First-principles data

r2SCAN run on hexagonal antiperovskite Ba3SbN finished: bulk modulus = 29 GPa
r²SCAN+rVV10 run on monoclinic MnBi10Te7 (C2/m) finished: bulk modulus = 37 GPa
r²SCAN+rVV10 run on rhombohedral SnCdF6 (R-3) finished: bulk modulus = 30 GPa
r²SCAN+rVV10 run on tetragonal In2CdSiP4 (I-42m) finished: bulk modulus = 77 GPa
r²SCAN+rVV10 run on Y2C2Te (Pnma) finished: bulk modulus = 81 GPa
r2SCAN run on orthorhombic lanthanum tantalum oxynitride (Pna21) finished: bulk modulus = 196 GPa
r²SCAN+U run on monoclinic V4TiMg15O20 (P21/m) finished: bulk modulus = 170 GPa
r²SCAN+U run on rhombohedral Hf3WMoP6O24 (R3) finished: bulk modulus = 114 GPa
r2SCAN run on tetragonal VZrSi (P4/nmm) finished: bulk modulus = 153 GPa
PBEsol run on TaAlGe (Cmcm) finished: bulk modulus = 146 GPa
r²SCAN+rVV10 run on Ba7Hf4O13(O2)2 (C2/c) finished: bulk modulus = 131 GPa
r2SCAN run on monoclinic Al2ZnAs2Te (Cc) finished: bulk modulus = 65 GPa
r2SCAN run on orthorhombic Zr7U2C5N4 (Immm) finished: bulk modulus = 228 GPa
r2SCAN run on HoIr2Si2 (P4/nmm) finished: bulk modulus = 198 GPa
r²SCAN+rVV10 run on perovskite calcium stannate finished: bulk modulus = 170 GPa; vs experiment: bulk modulus 163 GPa (high-pressure diffraction)
r²SCAN+rVV10 run on orthorhombic SnCdAsP (I212121) finished: bulk modulus = 62 GPa
r²SCAN+rVV10 run on tetragonal Al3In4LiAs6Te2 (P-4m2) finished: bulk modulus = 53 GPa
r2SCAN run on hexagonal PbTlHf12Ge4C6 (P-6) finished: bulk modulus = 152 GPa
PBEsol run on Ta3WNi2N (Fd-3m) finished: bulk modulus = 285 GPa
r2SCAN run on orthorhombic Pt2Mn9B8 (Immm) finished: bulk modulus = 209 GPa
r2SCAN run on cubic Ru2VTi (Fm-3m) finished: bulk modulus = 240 GPa
r2SCAN run on Sc4GaS5 (R-3m) finished: bulk modulus = 73 GPa
r2SCAN run on orthorhombic AlPdY (Pnma) finished: bulk modulus = 103 GPa
r²SCAN+rVV10 run on hexagonal magnesium tellurite (P6322) finished: bulk modulus = 39 GPa
r2SCAN run on Zr4N (Cmce) finished: bulk modulus = 118 GPa
r2SCAN run on tetragonal InPt2Ba5 (I4/mcm) finished: bulk modulus = 27 GPa
r²SCAN+rVV10 run on wurtzite magnesium telluride finished: bulk modulus = 38 GPa
r²SCAN+rVV10 run on rhombohedral LaCaSi2Te6 (R3) finished: bulk modulus = 24 GPa
r2SCAN run on Ba8MgSc3Nb4O24 (Pm-3m) finished: bulk modulus = 152 GPa
r2SCAN run on monoclinic Zn2BeSi3As6 (C2) finished: bulk modulus = 79 GPa
r2SCAN run on orthorhombic AlSiCN (Pmn21) finished: bulk modulus = 218 GPa
r²SCAN+rVV10 run on Bi2Se3 (P21/m) finished: bulk modulus = 30 GPa; vs experiment: Bi2Se3 (rhombohedral tetradymite, R-3m): bulk modulus 53 GPa (300 K, high-pressure powder XRD)